First-principles data

Within r²SCAN with independent particles and HSE06's gap, at long wavelengths, Ca₂ZnN₂ [I4/mmm, #139] is found to have a long-wavelength birefringence in the independent-particle approximation of 0.486 and a n(0) (IPA) of 2.37.
Within r²SCAN+rVV10, Li₂VO₂N [Cmcm, #63] is found to have an E_f of -2.03 eV per atom.
RaAgTeF [P4/nmm] was studied in DD-r²SCANH with spin-orbit coupling, where its DD-r2SCANH minimum direct gap minus fundamental gap equals 0.00 eV.
KSbS₂ [C2/c, #15] was studied in PBE, where its computed Eg equals 1.63 eV. Experimentally, it has a band gap of 1.67 eV (polycrystal, 300 K, database entry flagged as not calculated).
Within PBEsol, for the best-conducting or the mean polarisation, CaMg₄Pd [Cmcm, #63] (wavelength: 532, thickness: 10) is found to have a lowest plasmon energy for the electric field along the most conductive direction or averaged over directions of 10.25 eV.
Within derived from a calculation of effective masses (r²SCAN on HSE06+D3's structure, without spin-orbit coupling), ordered TeI₀.₅Cl₀.₅ [C2/m, #12] is found to have a r2SCAN contrast between electron and hole directions of 21.2.
LiTaS₂ [R3m, #160] was studied in r2SCAN, where its computed Eg equals 0.91 eV.
Within r²SCAN+rVV10, tantalum trisulfide [P1̄, #2] is found to have a ρ_calc of 6.06 g/cm^3, a signed distance to the hull of all other phases (positive above) of 75 meV per atom and a cohesive energy (E_coh) of 5.28 eV per atom. In the lab, TaS3 (monoclinic, P21/m) shows a density of 6.2 g/cm³ (X-ray diffraction).
K₄Ta₄Si₃O₁₈ [P4̄3m, #215] was studied in HSE06, where its computed Eg equals 5.29 eV.
BaZrN₂ [R3̄m, #166] was studied in r2SCAN, where its cell volume per atom equals 15.9 Å3/atom.
Within r²SCAN+rVV10, titanyl sulfate [Cc, #9] is found to have a computed Eg of 3.42 eV.
Within r²SCAN+rVV10, from the optical spectrum, Sc₂RhO₂ [I4/mmm, #139] is found to have a free-carrier plasma energy of 3.46 eV.
Ba₂TiSnO₆ [Fm3̄m, #225] (temperature: 600, doping: 21) was studied in r2SCAN, where its electron complexity factor at 600 K and n = 10²¹ cm⁻³ equals 2.1, its ratio of the maximum n-type power factor along the best axis to the worst-axis power factor at the same carrier concentration and 600 K equals 1.0, its Nv*K* (p = 10²¹ cm⁻³, T = 600 K) equals 4.2 and its peak σS² along the most favourable axis relative to σS² along the least favourable axis at equal p-type doping (600 K) equals 1.0.
Cs₃CdH₄F [I4/mcm, #140] was studied in r2SCAN, where its net magnetization equals 0.00 Bohr magnetons per atom.
BeInAlTe₄ [I4̄, #82] was studied in r²SCAN+rVV10, where its ρ_calc equals 5.19 g/cm^3, its signed distance to the hull of all other phases (positive above) equals -3 meV per atom and its cohesive energy (E_coh) equals 3.38 eV per atom.
Within r2SCAN, Sr₃LaPd₄ [Im3̄m, #229] (spin polarisation off) is found to have a bulk modulus B0 of 55 GPa.